DFT results

Compound & Space group & System & Functional & Remark & Result & experiment \\
\hline
AlBiFe2O6 & R3 & - & DFT-PBE & doubtful & theoretical E$_{g}$ 0.65 eV & - \\
Sc$_{3}$Al$_{2}$N$_{5}$ & R$\bar{3}$m, #166 & - & DFT-PBEsol & - & volumetric mass density 4.279 g/cm³; mean NN distance 2.138 Å; unit-cell edge length a 3.060 Å; cell parameter along the c axis 37.15 Å; mean Al-site bond distance (CN = 6) 2.096 Å & - \\
CdZnS$_{2}$ & R3m, #160 & - & DFT-PBEsol & - & atomic volume 21.9 A^3/atom & - \\
Mg$_{2}$Co$_{3}$Fe$_{3}$C$_{2}$ & P$\bar{4}$m2, #115 & - & DFT-PBEsol & - & total magnetic moment per atom 0.51 Bohr magnetons per atom & - \\
wurtzite GaN & P6$_{3}$mc, #186 & biaxially strained by +3% in the (0001) plane & RPBE+D3 & - & theoretical minimum direct band gap 1.265 eV & unstrained GaN (wurtzite, P63mc): band gap = 3.4 eV (optical) \\
CuBr2 & P-3m1 & - & DFT-HSE06 & - & maximum site-projected spin moment 0.412 μ_B & CuBr2 (C2/m): ordered moment = 0.39 μB (for Cu, 1.8 K, neutron powder diffraction) \\
Pb$_{2}$SnZrO$_{6}$ & P4/mmm, #123 & - & rSCAN & - & average electron effective mass 0.30 m₀ & - \\
PrNi$_{2}$B$_{2}$C & I4/mmm, #139 & biaxially strained by +2.4% in the (110) plane & SevenNet-0 (machine-learned potential) & - & energy difference ΔE with respect to the unstrained lattice 12.45 meV per atom; average in-plane stress (tensile positive) 7.113 GPa & - \\
Mg$_{2}$Zn$_{2}$S$_{3}$Se & P3m1, #156 & biaxially strained by -0.8% in the (0001) plane & DFT-PBEsol & - & static ε$_{r}$ 8.1 & - \\
FePtSb & P$\bar{6}$2m, #189 & at 6 GPa & DFT-PBE & - & DOS near E$_{F}$ (about ±0.2 eV) 1.093 states/eV per atom; spin polarization ratio near the Fermi energy -53.26 %; maximum site-projected spin moment 2.431 μ_B & - \\
Lu$_{3}$Fe$_{3}$Ga$_{8}$ & Immm, #71 & - & DFT-PBE & - & unit-cell edge length a 4.196 Å; cell length b 9.276 Å; cell parameter along the c axis 12.17 Å & - \\
NiAl & P213 & - & DFT (LDA) & doubtful: it includes the strain energy of another functional's geometry & formation energy per atom -0.65 eV per atom & NiAl (CsCl type, Pm-3m): formation enthalpy = -28.3 kcal/mol, or -0.614 eV/atom (298 K) \\